Computed values

Within r2SCAN+D3(BJ), Zr2TiS4Se2 (P3m1, No. 156) is found to have a V/N of 22.4 Å³ per atom. Within GGA-PBEsol, Cd2HgZnS4 (P1, No. 1) is found to have a theoretical VBM–CBM gap of 0.74 eV. Within r2SCAN+rVV10, Nb3Ni2Si3Ge (Cm, No. 8) is found to have an electronic density of states near the Fermi level (within about 0.2 eV) of 0.478 states/eV per atom. Within PET-OMAD-S (machine-learned potential), MoAs2 (C2/m) (+2.4% biaxial strain in the (001) plane) is found to have a V/N of 17.0 Å³ per atom. Experiment gives unstrained MoAs2 (C2) a volume of 16.77 Å³/atom (diffraction). Within GGA-PBEsol, BeMn2Se2Te (P3m1, No. 156) (remark: not the ground state) is found to have a density of 4.685 g/cm3, an average distance from each atom to its closest neighbor of 2.409 angstrom, an a-axis length of 4.062 angstrom, a length of lattice vector c of 10.03 angstrom and an average distance from the Mn site to its 4 nearest neighbors of 2.536 angstrom. Hg2GeSiAs4 (P1, No. 1) was studied in r²SCAN, where its a-axis length equals 7.175 angstrom, its lattice parameter b equals 7.187 angstrom, its length of lattice vector c equals 8.304 angstrom, its density equals 6.603 g/cm3 and its average distance from each atom to its closest neighbor equals 2.433 angstrom. Ge2Sn3S2Se8 (P3m1) was studied in rev-vdW-DF2, where its theoretical VBM–CBM gap equals 0.00 eV. Within GGA-PBEsol, Sc6WO12 (R-3, No. 148) (under biaxial strain of +1.2% in the (0001) plane) (remark: doubtful) is found to have a hole effective mass (harmonic mean over directions) of 1.050 m0. Within HSE, MgBe3Ge4P8 (C2, No. 5) is found to have a shortest P nearest-neighbour distance of 2.152 angstrom and a longest P–neighbour distance in the first coordination sphere of 2.430 angstrom. PdPtSi2 (Pmc21, No. 26) was studied in rVV10, where its V/N equals 15.7 Å³ per atom. Sn2Sb2Te5 (P-3m1, No. 164) was studied in HSE, where its theoretical VBM–CBM gap equals 0.49 eV. scandium disilicide (Cmcm, No. 63) was studied in vdW-DF2, where its electronic density of states near the Fermi level (within about 0.2 eV) equals 0.399 states/eV per atom. Hf4Mn2Fe3Co3 (C2/m, No. 12) was studied in r²SCAN, where its net magnetization equals 1.07 μB/atom. ZrTeS2 (Pm) (+3% biaxial strain in the (001) plane) was studied in rev-vdW-DF2, where its theoretical VBM–CBM gap equals 0.00 eV. La2Ni2Au3 (C2/m, No. 12) was studied in r²SCAN, where its electronic density of states near the Fermi level (within about 0.2 eV) equals 0.474 states/eV per atom. ScTiNi4Al2 (P-6m2, No. 187) was studied in GGA-PBEsol, where its bulk modulus equals 147 GPa. RaMgBiH (P3m1, No. 156) was studied in GGA-PBEsol (remark: without LO-TO splitting), where its ω_max(Γ) equals 999 cm⁻¹. Within HSE, okayamalite (Ca2B2SiO7) is found to have a theoretical minimum direct energy gap of 7.840 eV. Bi2SbS4 (Imma, No. 74) (-1% strain applied along the [100] axis) was studied in r²SCAN, where its electronic density of states near the Fermi level (within about 0.4 eV) equals 0.312 states/eV per atom. CaAuO2 (Cmmm, No. 65) (using the SrAuO2 cell parameters) was studied in SevenNet-0 (machine-learned potential), where its bulk modulus equals 61 GPa. Ca2Zn4AlSi3 (C222, No. 21) was studied in PET-OMat-S (machine-learned potential), where its lowest zone-center optical phonon frequency (negative if imaginary) equals -86.19 cm⁻¹. Within MACE-MPA-0 (machine-learned potential), PdCo3SiGe3 (Cm, No. 8) (under biaxial strain of -0.8% in the (100) plane) is found to have an E(ε) − E(0) of 1.105 meV/atom and a direction-averaged in-plane stress σip (positive for tension) of -1.608 GPa. Ag2Cu4Pt (Imm2, No. 44) (+3.6% strain applied along the [100] axis) was studied in r²SCAN, where its a-axis length equals 2.862 angstrom, its lattice parameter b equals 3.368 angstrom, its length of lattice vector c equals 20.06 angstrom, its density equals 11.42 g/cm3, its average distance from each atom to its closest neighbor equals 2.581 angstrom and its shortest Ag nearest-neighbour distance equals 2.644 angstrom. Within LDA, Ni5GaSe2 (I4/mmm, No. 139) (under biaxial strain of -1% in the (001) plane) is found to have an electronic density of states near the Fermi level (within about 0.2 eV) of 0.526 states/eV per atom.